Computed values

At the r2SCAN+rVV10 level, CdAlGeAs3 (space group Pc) shows an E_f of -0.3 eV atom⁻¹.
According to HSE06, Li3PO4 (space group P-43n) has a calculated E_g of 7.5 eV. In the lab, Li3PO4 (γ, Pnma) shows a band gap of 8.0 eV (single crystal).
According to r2SCAN, ε-NbN has a rigidity modulus of 76 GPa. As measured, NbN (hexagonal epsilon-NbN, P63/mmc) has a shear modulus of 200.5 GPa (ceramic, 300 K, ultrasonic interferometry).
According to G0W0@HSE06 with spin-orbit coupling, Bi2HgSe4 (space group R-3m) has a signed inversion gap at the G0W0 level (negative when bands are inverted) of 0.52 eV and an energy margin of the topological classification (G0W0) of 0.52 eV.
At the r2SCAN+rVV10 level, h-BN shows a calculated E_g of 4.8 eV. Measurements on it find a band gap of 6.4 eV (hexagonal, approximate).
At the r2SCAN level, Sr3Y2Sb4 (space group Pnma) shows a total magnetic moment per atom of 0.0 Bohr magnetons per atom.
According to r2SCAN, Li3Mn4N4 (space group I-42m) has a max. atomic moment of 3.75 μ_B, a μ_0M_s of 0.10 T, a magnitude of the spin polarisation of the Fermi-level density of states of 83 % and a ferromagnetic stabilization energy relative to the lowest competing magnetic order of -329 meV per magnetic atom.
At the r2SCAN level, MnCoGe2 (space group Cmcm) shows a max. atomic moment of 4.02 μ_B, a μ_0M_s of 0.00 T, a magnitude of the spin polarisation of the Fermi-level density of states of 0.00 % and a ferromagnetic stabilization energy relative to the lowest competing magnetic order of -14 meV per magnetic atom.
At the r2SCAN+U level, Cr2Br3Cl3 (space group R32) shows an altermagnetic (AM) stabilisation energy ΔE = min(E_non-AM) − min(E_AM) of -21.6 meV per magnetic atom.
At the r2SCAN level, Ta2NiH3 (space group Cc) shows a bulk modulus K of 225 GPa.
According to r2SCAN, LaCo2Cu2Ag (space group Cmmm) has a calculated E_g of 0.0 eV.
At the r2SCAN+rVV10 level, Pb2F3 (space group P4/nmm) shows a density ρ of 8.57 g/cm^3, a decomposition energy (negative if stable) of 194 meV per atom, a cohesive energy of 3.91 eV atom⁻¹ and a D(E_F) of 0.18 per eV per atom.
According to r2SCAN, SrScZrN3 (space group Imm2) has a V/N of 15 Å3/atom.
At the r2SCAN+rVV10 level, IrV2O7 (space group P21/m) (remark: the magnetic order is undecided) shows a max. atomic moment of 0.21 μ_B, a μ_0M_s of 0.00 T, a magnitude of the spin polarisation of the Fermi-level density of states of 0.00 % and a ferromagnetic stabilization energy relative to the lowest competing magnetic order of -2 meV per magnetic atom.
According to r2SCAN+U, NaBiCu2F8 (space group I422) has an E_f of -2.3 eV atom⁻¹.
According to HSE06, Ca2TcSiO6 (space group P21/c) has a max. atomic moment of 1.68 μ_B, a μ_0M_s of 0.00 T and a ferromagnetic stabilization energy relative to the lowest competing magnetic order of -19 meV per magnetic atom.